Ga7NAs6 [R3m] by PBE0 → calculated electronic band gap 0.19 eV
FrBrCl [C2/m, No. 12] by PBEsol (remark: without LO-TO splitting) → maximum zone-center phonon frequency (no LO-TO splitting) 240 cm⁻¹
CrRh2Sn [I4/mmm, No. 139], +2% uniaxial strain along [110], other dimensions held by r²SCAN → calculated electronic band gap 0.00 eV
Zr2CTe [P63/mmc] by r²SCAN → volume 18.2 Å3/atom
chalcopyrite CuAlS2, +1% uniaxial strain along [001] by HISS → calculated electronic band gap 3.70 eV; vs experimental value: unstrained CuAlS2 (I-42d): band gap = 3.5 eV (optical absorption and thermoreflectance)
Y4HfRu [P4/mmm, No. 123], on the lattice of Sc4HfRu by TM → density of states within about 0.2 eV of the Fermi energy 0.991 states/eV per atom
TeS2 [R-3m] by DD-PBE0 → calculated smallest valence-to-conduction band gap at the same k-point 0.908 eV
YPd3Ga4 [P4/mmm] by PET-OMat-S (machine-learned potential) → bulk modulus 95 GPa
WCo8 [I4/mmm, No. 139] by r²SCAN → calculated electronic band gap 0.00 eV
Ti3Ru2Cu [P4/mmm, No. 123] by LDA → calculated electronic band gap 0.00 eV
K2NaAu3C6 [C2/m, No. 12] by r²SCAN → ρ 4.859 g/cm3, mean nearest-neighbour distance 1.834 Å, unit-cell parameter a 11.78 Å, lattice parameter b 5.847 Å, cell length c 7.797 Å, conventional unit-cell parameter β 103.4 °
CdZn3S3Te [Cm, No. 8], -1.5% uniaxial strain along [100] by PET-OMAD-S (machine-learned potential) → lowest optical phonon frequency at Γ (imaginary shown as negative) 21.03 cm⁻¹
TiPd2In [P4/mmm, No. 123] by r²SCAN → formation energy -0.61 eV per atom
KRb3Cl4F4 [Amm2, No. 38], +3.6% shear strain between [001] and [100] by r²SCAN → strain-induced change in total energy 0.392 meV per atom, σ_shear 0.146 GPa
ScGaN2 [P-3m1], on the lattice of ScAlN2 by GW (G0W0@HSE06) → calculated electronic band gap 1.62 eV
In5P2As2Sb [R3m, No. 160] by PBEsol (remark: doubtful) → c-axis lattice thermal conductivity at 300 K 7.601 W/mK